## GaMoO$_3$ in C2/c, #15
Boltzmann equation in r2SCAN+U results
share of the lattice thermal conductivity that is tunnelling between modes in r2SCAN+U at 300 K: 2.62 %
mean width of the phonons, as a share of their frequency, in r2SCAN+U at 300 K: 1.1 %

## PrMo$_2$Si$_2$C (001) surface in P4/mmm, #123
r2SCAN meta-GGA results
work function: 2.75 eV

## Y$_4$AsS$_2$ (001) surface in Cmcm, #63
r2SCAN meta-GGA results
surface energy: 0.91 J/m2

## Tb$_2$OCl$_3$ (40$\bar{1}$) surface in C2/m, #12
r2SCAN+rVV10 results
surface energy: 0.29 J/m2

## magnesium nitride in Ia$\bar{3}$, #206
r2SCAN+rVV10 results
net magnetic moment: 0.00 μB/atom

## Suzuki-type Li$_6$MgBr$_8$
HSE06 hybrid DFT results
net magnetic moment: 0.00 μB/atom

## perovskite CaTcO$_3$
r2SCAN meta-GGA results
calculated band gap: 1.36 eV

## CdSc2O4 in Fd-3m
r2SCAN meta-GGA results
calculated band gap: 3.43 eV

## ScAu2Al in Fm-3m
r2SCAN meta-GGA results
mean ε2 of the transitions between bands from 800 to 2500 nm: 26.1
mean absorption of a small sphere in water from 700 to 1350 nm: 4.5 μm² per μm³
mean absorption of a small sphere in water from 400 to 700 nm: 22.9 μm² per μm³

## Hf$_2$Ga$_3$ in I4/mmm, #139
r2SCAN, from the Fermi surface results
mean plasma frequency: 5.25 eV

## CuZn2AlSe4 in I-42m
r2SCAN+rVV10 results
shear modulus: 30 GPa
Young's modulus: 80 GPa

## ZrTaN in P4/nmm, #129
DFT (PBEsol) results
shear modulus: 98 GPa
Young's modulus: 258 GPa

## La$_4$Ti$_3$O$_{12}$ in R$\bar{3}$, #148
DD-RSH-CAM with spin-orbit coupling results
calculated band gap: 5.47 eV
observed: band gap = 3.95 eV (powder, diffuse reflectance onset)

## Th$_2$Au$_3$Al$_4$Si$_2$ (131) surface in Cmmm, #65
r2SCAN meta-GGA results
work function: 4.02 eV

## In$_4$S$_3$ in Pnnm, #58, temperature: 600, carriers: holes, doping: 19
r2SCAN's bands with HSE06's correction to the gap (with spin-orbit coupling) results
calculated band gap with spin-orbit coupling: 1.03 eV

## Ti$_5$Ga$_3$O (11$\bar{2}$2) surface in P6$_3$/mcm, #193
r2SCAN meta-GGA results
work function: 3.84 eV

## hedenbergite (CaFeSi$_2$O$_6$)
r2SCAN+U, with HSE06's ε∞ results
highest vibration at Γ, with the longitudinal shift: 1133 cm⁻¹

## Ba$_5$Ag$_2$Bi (103) surface in I4/mcm, #140
r2SCAN meta-GGA results
surface energy: 0.42 J/m2

## Tl6IO12 in R-3
r2SCAN meta-GGA results
volume: 14.0 Å³/atom

## CaCu$_2$Sc$_2$O$_6$ in I4/mmm, #139
Meep, on r2SCAN+U with the gap of HSE06 results
wire-grid extinction ratio at 193 nm: 33.6 dB
wire-grid transmittance at 193 nm: 26 %

## InNb$_3$N$_4$ in Pm$\bar{3}$m, #221
r2SCAN, from the optical spectrum results
plasma energy of the free electrons: 6.47 eV

## Gd$_3$InO$_6$ in R$\bar{3}$, #148
r2SCAN, at 300 K with vibrations results
volume at 300 K with vibrations by r2SCAN: 15.19 Å³ per atom

## Bi2TeSe2 in Pnma
r2SCAN+rVV10 results
net magnetic moment: 0.00 μB/atom

## BaPr2PdO5 in P4/mbm
HSE06 hybrid DFT results
remark: 4f levels left out
calculated least direct gap: 4.18 eV
calculated band gap with spin-orbit coupling: 4.08 eV

## SrSn2O3 in Pnma
r2SCAN meta-GGA results
density: 5.52 g/cm³
energy above competing phases: 173 meV/atom
cohesive energy: 4.67 eV/atom

## KNi2Ga9 in P6/mmm, (0001) surface, no spin
r2SCAN meta-GGA results
surface energy: 0.74 J/m2

## CaHo$_6$Se$_8$ in Fm$\bar{3}$m, #225
r2SCAN meta-GGA results
density: 7.44 g/cm³
energy above competing phases: 17 meV/atom
states at Fermi level: 0.24 per eV per atom

## Sc4Co3Al16 in P4/mmm
r2SCAN meta-GGA results
density: 3.62 g/cm³
energy above competing phases: 41 meV/atom
cohesive energy: 4.28 eV/atom
states at Fermi level: 0.31 per eV per atom

## calcium-ferrite-type CaGa$_2$O$_4$
r2SCAN+rVV10 results
volume: 10.2 Å³/atom
observed: CaGa2O4 (P21/c): volume = 13.29 Å³/atom (diffraction)

## Nb$_4$InC$_2$ in Cmcm, #63
r2SCAN meta-GGA results
net magnetic moment: 0.00 μB/atom

## CaMg$_3$Bi$_3$ (02$\bar{2}$1) surface in R3c, #161
r2SCAN meta-GGA results
surface energy: 0.41 J/m2

## Zr4CuGe in P4/mcc
r2SCAN meta-GGA results
bulk modulus: 119 GPa